Q: What does PBEsol, at 300 K with vibrations give for L12 NbRh3?
A: The mean atomic volume at T = 300 K from the PBEsol functional with lattice vibrations is 14.32 Å3/atom.
In the lab, it shows a volume of 14.34 Å³/atom (diffraction).

Q: What does Boltzmann equation in PET-MAD, on a structure that the potential relaxed and DFT didn't give for Na3CdSbTe (space group Pmc2_1) (temperature: 300)?
A: The wave-like tunneling fraction of κ_L at 300 K from the Boltzmann transport equation with a machine learning potential is 22 %, the 4-phonon scattering normalised by total scattering for heat-transporting modes at 300 K (phonon Boltzmann equation, MLFF) is 12 % and the κ-weighted median phonon MFP (MLIP, BTE, 300 K) is 7.6 nm.